How well do first-principles methods describe AgVOF4 (P21/c)?

Highest zone-center phonon (calculated without LO-TO splitting). Calculations give 997 cm⁻¹ with DFT (r2SCAN). In the lab it is 1008 cm⁻¹ (powder, 295 K, Raman).